Calculated properties

α-LiAlSi2O6 by HSE06 hybrid DFT => calculated band gap 7.54 eV
Cd3Sn2TeI4Br4 [P-3m1] by DD-r2SCANH with spin-orbit coupling => calculated band gap 1.18 eV
AuScO2 [P63/mmc] by r2SCAN meta-GGA => calculated band gap 2.24 eV
Sr4MgSiTe2Se [P63/mmc] by r2SCANh => calculated band gap 1.24 eV
Ti12GeW2O32 [Fmmm] by DD-r2SCANH with spin-orbit coupling => calculated band gap 3.70 eV
InGa2O3N [R3m] by an optimally tuned hybrid with spin-orbit coupling => calculated band gap 3.08 eV
cadmium dichloride (CdCl2) [P-3m1] by HSE06+D3 => calculated band gap 4.99 eV [lab value: CdCl2 (R-3m): band gap = 6.4 eV (single crystal, near-normal-incidence reflectance)]
Na2CaCl4 [Pbam] by HSE06 hybrid DFT => calculated band gap 6.54 eV
InTeI [Pmn21] by an optimally tuned hybrid with spin-orbit coupling => calculated band gap 2.64 eV
InNHF [P21] by HSE06+D3 => calculated band gap 2.76 eV
ruthenium dinitride (RuN2) [Pnnm] by r2SCAN meta-GGA => calculated band gap 0.00 eV
La5YSc3Al6HfO23N [C2] by HSE06 hybrid DFT => calculated band gap 3.93 eV
ScHf5O11(OH) [P21/c] by HSE06 hybrid DFT => calculated band gap 5.59 eV
CsSbS2 [C2/c] by HSE06 hybrid DFT => calculated band gap 2.55 eV
DyIn3O6 [Ibca] by r2SCAN meta-GGA (remark: 4f levels left out) => calculated band gap 2.17 eV
Ga12SbAs2P9 [I222] by HSE06 hybrid DFT => calculated band gap 1.93 eV
La2YB3O9 [C2/c] by HSE06 hybrid DFT => calculated band gap 6.82 eV
Cu2ReCl6 [Pnn2] by HSE06 hybrid DFT => calculated band gap 2.39 eV
dialuminium titanium pentaoxide (Al2TiO5) [Amm2] by HSE06 hybrid DFT => calculated band gap 4.99 eV
Ba6Zn6ZrS14 [I4/mcm] by HSEsol => calculated band gap 2.60 eV
InAl(BO3)2 [R-3] by HSE06 hybrid DFT => calculated band gap 6.00 eV
AgIn15Sn16O56 [R-3m] by HSE06 hybrid DFT => calculated band gap 0.76 eV
gadolinium disilicate (Gd2Si2O7) [P41212] by HSE06 hybrid DFT => calculated band gap 6.64 eV
ErGaS3 [Ama2] by optB86b-vdW (remark: 4f levels left out) => calculated band gap 1.84 eV
KCuTe [P63/mmc] by r2SCAN+rVV10 => calculated band gap 1.12 eV
NaCu3S2 [Fd-3m] by HSE06 hybrid DFT => calculated band gap 2.41 eV
α'-distrontium silicate [Pnma] by HSE06 hybrid DFT => calculated band gap 6.24 eV
Ba3VSe5 [I4/mcm] by HSE06 hybrid DFT => calculated band gap 1.26 eV
ZnZr6N3 [P21/m] by r2SCAN meta-GGA => calculated band gap 0.00 eV
Sr2Al(PO4)(OH)4 [I-4] by HSE06 hybrid DFT => calculated band gap 6.84 eV
Y2MoO6 [C2/c] by HSE06 hybrid DFT => calculated band gap 3.43 eV
Mg11InSe4S8 [P1], spin-paired calculation by r2SCANh => calculated band gap 1.43 eV